Sc3Cu3SeS5 (P31m)
functional: DFT-HSE06
bulk modulus: 81 GPa

Al2Ga6N5As3 (P1), neutral Al vacancy (next to 2 N), 32-atom cell
functional: DFT-r2SCAN
largest displacement of a host atom: 1.240 Å

ordered Hf0.5Zr0.5Au (P4mm), neutral Hf vacancy, 32-atom cell
functional: DFT-r2SCAN
average outward relaxation of the first-neighbor shell around the defect: -0.075 Å
largest displacement of a host atom: 0.285 Å

WBi2O6 (Aea2), Mo substituting for W, 1 in 4
functional: DFT-PBEsol
remark: doubtful: two programs disagree under PBEsol
energy of substitution: 0.85 eV

AgAu5 (Amm2), neutral Au vacancy (site 3 of 5), 36-atom cell, Ag-rich
functional: DFT-PBEsol
defect formation energy: 0.78 eV

NbTiC (R3m)
functional: DFT-r2SCAN
formation energy: -0.66 eV per atom

BiInO4 (Cmmm)
functional: MACE-MPA-0 (machine-learned potential)
bulk modulus: 126 GPa

ordered PbS0.625Se0.375 (P2/m), P substituting for Se (site 1 of 2), 1 in 6
functional: r2SCAN+rVV10
remark: doubtful: it includes the strain energy of another functional's geometry
energy of substitution: 1.90 eV

BaMgPF (P4/nmm), (100) surface, 8.6 Å film
functional: DFT-r2SCAN
EA: 2.06 eV

ZnCu2Sr2O2Se2 (I4/mmm), As substituting for Se, 10% As
functional: DFT-HSE06
calculated width of the largest electronic gap close to EF: 1.759 eV
calculated HOMO-LUMO gap: 0.000 eV
experiment: undoped ZnCu2Sr2O2Se2 (I4/mmm): band gap = 2.16 eV (powder, diffuse reflectance)

(101)-oriented Au5YLa4 surface (P4/mmm), 14.4 Å film
functional: DFT-HSE06
WF: 3.22 eV

InMnGaF6 (P312), (11-20) surface, 10.9 Å film
functional: DFT-PBEsol
magnetic moment per atom: 0.56 μB per atom

(001)-oriented CoBa2N2 surface (I4/mmm), 6.3 Å film
functional: DFT-PBEsol
density of states N(E) averaged over approximately EF ± 0.2 eV: 0.458 states/eV per atom
electron spin polarization in an energy window around EF: 88.22 %
largest atomic spin magnetic moment: 0.812 Bohr magnetons
MAE per atom (> 0 for easy axis): -0.013 meV/atom
E_MCA/A of the film (> 0 for easy axis): -0.063 mJ/m²
μ_orb of the most magnetic element: -0.002 Bohr magnetons

Mo2VTiO10 (P4), W substituting for Mo, 1 in 4
functional: PBEsol+DMFT
maximum dynamically screened moment of a d shell in the paramagnetic state: 0.956 Bohr magnetons
highest instantaneous on-site magnetic moment of the d electrons: 1.612 Bohr magnetons

VLuO4, (001) thin film, about 8 Å thick (on the ordered crystal's own axes)
functional: DFT-HSE06
calculated VBM–CBM gap: 3.97 eV

SnCu6O8 (Fm-3m), neutral Sn antisite on the Cu site, 30-atom cell
functional: BEEF-vdW
density of states N(E) averaged over approximately EF ± 0.4 eV: 0.444 states/eV per atom